Calculated properties

compound  space group  case  method  result  experimental value
Pb2Se2VO8Cl  P21  -  DFT (r2SCAN)  lattice constant a 8.388 Å; lattice constant b 5.298 Å; lattice constant c 10.73 Å; density 5.907 g/cm³; mean distance to the nearest neighbour 1.905 Å; β of the conventional cell 112.0 °  a = 8.333, b = 5.317, c = 10.71 Å (single crystal, 293 K, single-crystal X-ray diffraction, on the paper's own axes); Pb2Se2VO8Cl (monoclinic): density 5.926 g/cm³ (calculated from X-ray cell)
YScSi2O7  C2  (100) in-plane biaxial strain of -0.8%  PET-OMAD-S (machine-learned potential)  energy relative to the unstrained cell 0.891 meV/atom; mean in-plane stress, positive in tension -1.496 GPa  -
Au2Ga3AlP6  Cm  -  DFT-PBE  volume 21 Å³ per atom  -
AgSn2  Fm-3m  -  DFT-PBE  volume 27 Å³ per atom  -